Simulation summary

Q: What does DFT-PBE give for ordered Sn₀.₅Ge₀.₂₅Si₀.₂₅ [Pmm2] (-0.5% [001] uniaxial strain)?
A: The unit-cell edge length a is 4.292 Å, the b lattice parameter is 4.352 Å, the c-axis length is 6.160 Å, the density ρ is 4.881 g/cm^3, the mean NN distance is 2.585 Å and the minimum first-shell distance around Ge is 2.516 Å.

Task: estimate the SevenNet-l3i5 (machine-learned potential) result for TaW4C5 [P-6m2] (+4.5% biaxial strain in the (0001) plane).
Answer: average volume per atom 11.5 Å³/atom

Task: estimate the DFT-PBEsol result for Ba1 Bi1 Fe1 Se6 Sr1 [F4̄3m].
Answer: net spin moment 0.31 μB per atom

Q: What does DFT-r2SCAN give for half-Heusler HfPtGe [F-43m] (remark: without LO-TO splitting)?
A: The highest phonon wavenumber at q = 0 (without LO–TO splitting) is 182 cm⁻¹.

Task: estimate the PET-OMat-S+D3(BJ) (machine-learned potential) result for cubic K₂SnBr₆ [Fm3̄m].
Answer: average volume per atom 32.8 Å³/atom

Task: estimate the PET-OMAD-S (machine-learned potential) result for Cd3 Pt3 Sn2 [Pm] (+3% uniaxial deformation along [001], cell otherwise fixed).
Answer: energy difference ΔE with respect to the unstrained lattice 4.708 meV/atom and uniaxial tensile stress (negative in compression) 2.557 GPa

Task: estimate the DFT-PBEsol result for PbZrO3 [Amm2].
Answer: unit-cell edge length a 4.115 Å, b lattice parameter 5.862 Å, c-axis length 5.995 Å, density ρ 7.955 g/cm^3 and mean NN distance 2.094 Å
As measured, it has a = 4.134, b = 5.89, c = 5.897 Å (diffraction, on the paper's own axes). As measured, PbZrO3 (Pbam) has a density of 8.3 g/cm³.

Task: estimate the DFT-PBEsol result for O6 Pb2 Sc1 Ta1 [Pmm2] (+0.5% (001) biaxial strain).
Answer: calculated Eg 2.43 eV

Task: estimate the DFT-PBEsol result for Cd3 Se2 Te1 [Cmc2₁] (-1.2% [100] uniaxial strain).
Answer: energy difference ΔE with respect to the unstrained lattice 0.564 meV/atom and uniaxial tensile stress (negative in compression) -0.503 GPa

Task: estimate the GW (G0W0@PBE) result for Hf1 O4 Sn1 [Cmmm].
Answer: calculated direct band gap 4.178 eV

Task: estimate the PET-OMAD-S (machine-learned potential) result for Ba1 Br1 Cu2 P1 [I4mm].
Answer: C11 91.05 GPa, C12 0.58 GPa, C13 8.62 GPa, C33 40.80 GPa and C44 -18.77 GPa

Task: estimate the DFT-PBEsol result for a sheet of MoReS4.
Answer: electronic density of states near the Fermi level (within about 0.2 eV) 0.539 states/eV per atom

Task: estimate the DFT-PBEsol result for Hf1 V1 [P6̄m2] (at a pressure of 10 GPa).
Answer: calculated Eg 0.00 eV

Q: What does TPSS give for an isolated sheet of ordered W₀.₅Mo₀.₅S₂ (strained +0.75% along both in-plane axes)?
A: The ionization potential (IP) is 5.88 eV.

Task: estimate the r²SCAN+SOC result for an isolated sheet of Ga1 S1 (strained +2.4% along both in-plane axes).
Answer: ionization potential (IP) 6.28 eV

Task: estimate the AM05 result for Al2 N1 P1 [P3m1] (remark: without LO-TO splitting).
Answer: highest phonon wavenumber at q = 0 (without LO–TO splitting) 642 cm⁻¹